DFT results

According to r2SCAN+rVV10, rhombohedral GaRhSe3 (R3m) has a calculated band gap of 0.70 eV.
At the HSE06 level, orthorhombic RuOBr2 (Immm) shows a calculated band gap of 0.00 eV.
According to HSE06+D3, rhombohedral GeSbSe3 (R-3) has a calculated band gap of 0.39 eV.
At the r2SCAN+rVV10 level, HgZnSe2 (I-42d) shows a calculated band gap of 0.44 eV.
According to r2SCAN, tetragonal Ag2ZnGeTe4 (I-4) has a calculated band gap of 0.41 eV.
When Ag3Ge5P6 (I-43m) is measured, the band gap is 0.76 eV (single crystal, p-type). At the HSE06 level, cubic Ag3Ge5P6 (I-43m) shows a calculated band gap of 0.91 eV.
At the r2SCAN level, InSn2Te2Se (Imm2) shows a calculated band gap of 0.00 eV.
According to r2SCAN+rVV10, tetragonal MgAl2SnAs4 (I-4) has a calculated band gap of 1.16 eV.
According to HSE06, rhombohedral SrCdSn2O6 (R-3) has a calculated band gap of 3.31 eV.
At the r2SCANh level, orthorhombic bismuth indate (Pnma) shows a calculated band gap of 3.72 eV.
Measurements on LiGaTe2 (I-42d) find a band gap of 2.41 eV. At the r2SCAN+rVV10 level, LiGaTe2 (P3m1) (remark: without spin-orbit coupling) shows a calculated band gap of 0.05 eV.
According to HSE06, monoclinic GaAlF6 (C2/m) has a calculated band gap of 8.78 eV.
According to r2SCAN, orthorhombic Ga2TaNb3O12 (Cmm2) has a calculated band gap of 0.89 eV.
At the HSE06 level, triclinic AuAsI (P-1) shows a calculated band gap of 1.14 eV.
At the evGW0 level, rhombohedral Mg2ZnN2 (R-3m) shows a calculated band gap of 3.12 eV.
At the G0W0 with spin-orbit coupling level, rhombohedral BiAuP2S6 (R3) shows a calculated band gap of 2.43 eV.
According to HSE06, InI (Fm-3m) has a calculated band gap of 1.73 eV.
At the DD-RSH-CAM with spin-orbit coupling level, Be2SeS (P-4m2) shows a calculated band gap of 3.84 eV.
At the r2SCANh level, rhombohedral MnW6O12 (R-3) shows a calculated band gap of 1.91 eV.
According to r2SCAN, monoclinic BaAl4GeTe8 (C2) has a calculated band gap of 1.81 eV.
At the HSE06 level, cubic Cs2NdIO6 (Fm-3m) (remark: 4f levels left out) shows a calculated band gap of 3.85 eV.
According to r2SCAN+rVV10, tetragonal TlAgI2 (I4/mcm) has a calculated band gap of 1.78 eV.
At the HSE06 level, orthorhombic Ba9Cd4Sb8Te (Pbam) shows a calculated band gap of 0.50 eV.
At the HSE06 with spin-orbit coupling level, PtGeSe (P213) shows a calculated band gap of 1.14 eV.